First-principles data

We ran r2SCAN+SOC on ZrPo in P63/mmc and found that its V/N is 26.5 Å^3/atom. In experiments on it, the volume is 24.30 Å³/atom (diffraction).
When calcium carbide in I4/mmm (-3.6% biaxial strain in the (110) plane) is calculated with PBEsol, the V/N is 14.6 Å^3/atom. In experiments on unstrained CaC2 (P-1), the volume is 16.32 Å³/atom (diffraction).
We ran r2SCAN on Ba2SrPbTe4 in P2/m and found that its V/N is 40.1 Å^3/atom.
When MgSn3Zn2O6 in Cmm2 is calculated with r2SCAN+D3(BJ), the V/N is 17.3 Å^3/atom.
We ran PET-OMat-S (machine-learned potential) on Fe4Ti3Si in Im-3m and found that its V/N is 12.2 Å^3/atom.
We ran MACE-MPA-0 (machine-learned potential) on Sn3Si4C5 in P3m1 and found that its V/N is 14.8 Å^3/atom.
We ran HSE06 on CsRbAg6Te4 in C2/m (-1.6% uniaxial strain along [001]) and found that its V/N is 39.7 Å^3/atom.
When Sn5Se3Te2 in C2/m (at 1.5 GPa) is calculated with PET-OMAD-S (machine-learned potential), the V/N is 27.3 Å^3/atom.
When α-oxygen (O) (started as C2/m) is calculated with HSE06+D3, the V/N is 18.9 Å^3/atom.
When PdCu4Ni2 in P-1 is calculated with PBEsol, the V/N is 11.5 Å^3/atom.
When LaBi2O4Cl in P4/mmm is calculated with r2SCAN, the V/N is 17.9 Å^3/atom.
When Cu2In in Pnma is calculated with r2SCAN, the V/N is 14.8 Å^3/atom.